Simulation summary

NiO8RuSr4 (Cmmm) by the RPA on formation and cohesion (on r²SCAN's orbitals) → RPA cohesive energy 4.90 eV per atom, ΔEf^RPA -2.28 eV per atom
weberite-type Ca2O7Sb2 by hybrid DFT (HSE06) → calculated minimum direct band gap 4.08 eV
AlPO4 (Cmcm) by DFT (r2SCAN) → volume per atom 10.4 Å³/atom [expt.: AlPO4 (P3121): volume 12.89 Å³/atom (diffraction)]
Ag4CaMgO4 (P63/mmc) by DFT (r2SCAN) → magnetization M 0.00 μB/atom
Ag2BaSe2 (I41/amd), (100) face by DFT (r2SCAN) → surface energy 0.28 J/m²
ORhSe (P-1) by r²SCAN+rVV10 → volume per atom 14.9 Å³/atom
WSeF2 (Pnnm) by r²SCAN+U+rVV10 → calculated bandgap energy 1.74 eV
AgC3Zn5 (P3) by DFT (r2SCAN) → calculated density 6.49 g/cm³, energy above the convex hull of competing phases 33 meV per atom, energy of cohesion 3.66 eV per atom, DOS at EF 0.14 per eV per atom
ZrMn2GaGe (I4mm) by DFT (r2SCAN) → calculated density 6.92 g/cm³, energy of cohesion 4.16 eV per atom, DOS at EF 0.502 per eV per atom
hexagonal B2Ta by DFT (r2SCAN) → volume per atom 9.1 Å³/atom [expt.: volume 8.81 Å³/atom (diffraction)]
Mn6GaSiC2 (Fm-3m), (100) surface by DFT (r2SCAN) → surface energy 1.43 J/m²
AgBi2GaO5 (P21) by r²SCAN+rVV10 → calculated density 8.19 g/cm³, energy above the convex hull of competing phases 111 meV per atom, energy of cohesion 4.13 eV per atom